Calculated properties

tetragonal GeMg₂Sc (P4/mmm) by DFT-r2SCAN → N(E) within ~0.2 eV of EF 0.343 states/eV per atom, average Fermi velocity 6.716 10⁵ m/s, directionally averaged bare plasma frequency 4.832 eV, Drude plasma frequency for light polarized in the basal plane 5.064 eV, intraband plasma frequency ωp (E ∥ c) 4.331 eV, direction-averaged ρλ 15.41 10⁻¹⁶ Ω m²
monoclinic Pb₄SSr₂Te₅ (C2/m) by DFT-HSE06 → ⟨dNN⟩ (Pb site, 6-fold coordination) 3.229 angstrom
alpha-cristobalite silica, (110) biaxial strain, ε = -1% by BEEF-vdW → energy relative to the unstrained structure 0.842 meV/atom, direction-averaged in-plane stress σip (positive for tension) -0.525 GPa
tetragonal LaNi₂P₂ (I4/mmm), (001) biaxial strain, ε = +1% by AM05 → volume 15 Å3/atom [lab value: unstrained LaNi2P2 (I4/mmm): volume 15.47 Å³/atom (diffraction)]
cubic CoCrFeGe (F4̄3m) by OFR2 (remark: doubtful: it includes the strain energy of another functional's geometry) → heat of formation 0.0 eV/atom
trigonal AuS₂Sc (P3m1) by PET-MAD-S 1.6 (machine-learned potential) → volume 21 Å3/atom
orthorhombic AlAu₂ (Cmc2₁) by LDA (VWN) → N(E) within ~0.2 eV of EF 0.275 states/eV per atom
rhombohedral NiSnTe₂ (R3̄m) by mBEEF → N(E) within ~0.2 eV of EF 0.662 states/eV per atom, average Fermi velocity 6.928 10⁵ m/s
rhombohedral BiCsF₆Rb₂ (R3) by r2SCAN+SOC → volume 23 Å3/atom
CrB-type nickel monoboride by DFT-r2SCAN → lattice parameter along the a axis 2.920 angstrom, b-axis lattice constant 7.307 angstrom, c 2.962 angstrom, density 7.306 g/cc, mean NN distance 1.934 angstrom, shortest Ni–neighbor distance in the first coordination shell 2.085 angstrom [lab value: a = 2.925, b = 7.396, c = 2.966 Å (diffraction, on the paper's own axes), density 7.195 g/cm³ (X-ray)]
Hg3MgS4 (P-43m) by DFT-r2SCAN → heat of formation -0.6 eV/atom
monoclinic Ga₂SSe₂ (Cm) by SevenNet-0 (machine-learned potential) → Hill shear modulus 14.86 GPa, polycrystalline Young's modulus (Hill) 36.87 GPa, ν (Hill average) 0.241, longitudinal wave velocity of the polycrystalline aggregate 3.146 km/s, polycrystalline transverse sound velocity 1.839 km/s, Debye temperature from elastic constants 207.9 K
orthorhombic AuGaV₄ (Cmmm) by DFT-HSE06 → lowest optical phonon frequency at Γ (imaginary shown as negative) 56.82 cm-1
Zr2Zn (I4/mmm) by DFT-PBEsol → ab-plane ρ × λ 8.643 10⁻¹⁶ Ω m², ρ0 × λ (∥ c) 11.70 10⁻¹⁶ Ω m²
rhombohedral BiKSe₂ (R3m) by DFT-PBEsol → calculated energy gap 1.0 eV [lab value: BiKSe2 (R-3m): band gap 1.09 eV (powder, diffuse reflectance)]
Sr2Cu2Ga (Immm) by PET-OMAD-S (machine-learned potential) → volume 23 Å3/atom
orthorhombic Al₃Cu₂Ni (Imma) by DFT-r2SCAN → longitudinal wave velocity of the polycrystalline aggregate 6.606 km/s, polycrystalline transverse sound velocity 3.781 km/s, Debye temperature from elastic constants 513.4 K
tetragonal Cu₄Sc₃Y (P4/mmm) by DFT-r2SCAN → density 5.539 g/cc, mean NN distance 2.817 angstrom, lattice parameter along the a axis 4.652 angstrom, c 6.622 angstrom, ⟨dNN⟩ (Cu site, 14-fold coordination) 3.045 angstrom
monoclinic Sr₂P₂O₇ (strontium pyrophosphate) (C2/m) by DFT-PBEsol → calculated direct gap Eg,dir 5.197 eV
TaNb2Au6 (R-3m), at 4 GPa by DFT-r2SCAN (remark: without LO-TO splitting) → ω_max(Γ) 192 cm-1
rhombohedral AlCuSr₂ (R3m) by DFT-PBEsol → lowest optical phonon frequency at Γ (imaginary shown as negative) 70.28 cm-1, ab-plane electron-phonon resistivity at 300 K 48.87 micro-ohm cm, phonon-limited resistivity along the c axis at 300 K 49.36 micro-ohm cm, λ 0.439, electron mean free path λ (300 K) 5.253 nm
SnSiO4 (C2221) by DFT-r2SCAN (remark: doubtful) → hole effective mass (harmonic mean over directions) 3.892 m₀
tetragonal ScZn₂Zr (P4/mmm) by DFT-r2SCAN → ab-plane electron-phonon resistivity at 300 K 36.93 micro-ohm cm, phonon-limited resistivity along the c axis at 300 K 61.44 micro-ohm cm, λ 0.391, electron mean free path λ (300 K) 3.793 nm
orthorhombic ordered Ta₁.₅Nb₂.₅Pt (Amm2), applied [010]–[100] shear of +1.2% by DFT-r2SCAN (remark: without LO-TO splitting) → ω_max(Γ) 235 cm-1
monoclinic In₃Se₂ (C2/m) by DFT (LDA) → N(E) within ~0.4 eV of EF 0.314 states/eV per atom
tetragonal BaHfN₂ (I4̄2d) by DFT-PBEsol → direction-averaged optical dielectric constant 6.542, n∞ (orientational average) 2.558, ne − no -0.123
cubic CuNi₄Sc (F4̄3m) by DFT-PBEsol (remark: without LO-TO splitting) → ω_max(Γ) 405 cm-1
MgZn4S4Se (R3m) by PET-OMat-S (machine-learned potential) → c44 24.08 GPa, ν (Hill average) 0.301, longitudinal wave velocity of the polycrystalline aggregate 5.138 km/s, polycrystalline transverse sound velocity 2.742 km/s, Debye temperature from elastic constants 328.2 K
monoclinic Ag₂S₃Si (C2/c) by PET-OMat-S (machine-learned potential) → Hill shear modulus 12.77 GPa, polycrystalline Young's modulus (Hill) 35.31 GPa, ν (Hill average) 0.383, longitudinal wave velocity of the polycrystalline aggregate 3.977 km/s, polycrystalline transverse sound velocity 1.732 km/s, Debye temperature from elastic constants 207.5 K
rhombohedral Au₃GeSr₂ (R3̄m) by HISS → N(E) within ~0.2 eV of EF 0.403 states/eV per atom
triclinic ordered Si₁.₇₅Ge₁.₂₅P₄ (P1) by N12 → volume 20 Å3/atom
In4PSb3 (R3m) by DFT-r2SCAN → volume 33 Å3/atom